First-principles data

ordered BaS0.5Te0.5 (P4/mmm) by vdW-DF3-opt1 → calculated band-gap energy 1.59 eV
BiAsTa2O8 (P-1) by r2SCAN → average volume per atom 13.5 Å^3/atom
LaRh3Al2 (P6/mmm), using the LaAg3Al2 cell parameters by PBEsol → Drude ħω_p (rms average over x, y and z) 4.931 eV, basal-plane Drude plasma energy ħω_p 3.447 eV, c-axis Drude plasma frequency 7.014 eV, ρ_0λ averaged over transport directions 10.68 10⁻¹⁶ Ω m², resistivity–mean free path product in the basal plane 18.29 10⁻¹⁶ Ω m², product of resistivity and electron mean free path along the c direction 5.827 10⁻¹⁶ Ω m²
B7P3As2Sb2 (R3m) by PBEsol → average volume per atom 13.9 Å^3/atom
BeCu2SiS4 (I-42m), +3% biaxial strain in the (100) plane, other dimensions held by r2SCAN → ΔE vs. the undeformed cell 18.09 meV atom⁻¹, average in-plane stress (σ_xx + σ_yy)/2 (tensile > 0) 5.432 GPa
Pd6Cu2AgZn3 (P-1) by HSE06 → average volume per atom 14.5 Å^3/atom
33R-SiC (R3m) by PBEsol+D3(BJ) → calculated band-gap energy 1.87 eV; vs observed: band gap 3.0 eV (33R, 4.2 K)
BaYZn (P4/mmm) by PBEsol → calculated band-gap energy 0.00 eV
CdIn5 (P4/mmm) by WC → density of states within about 0.2 eV of the Fermi energy 0.468 states/eV per atom
Au3Ag2 (C2/m), +1.2% (001) biaxial strain by SevenNet-l3i5 (machine-learned potential) → ΔE vs. the undeformed cell 1.219 meV atom⁻¹, average in-plane stress (σ_xx + σ_yy)/2 (tensile > 0) 0.891 GPa
Nb2FePtSn2 (I-42d), -1.5% (100) biaxial strain by PBEsol → lowest optical-branch frequency at the BZ center (negative for an imaginary mode) 98.77 cm⁻¹
LiBr (P42/mnm) by r2SCAN (remark: without LO-TO splitting) → highest Γ-point phonon frequency 367 cm⁻¹; vs observed: LiBr (Fm-3m): highest zone-centre phonon 170 cm⁻¹ (film, far-infrared transmission)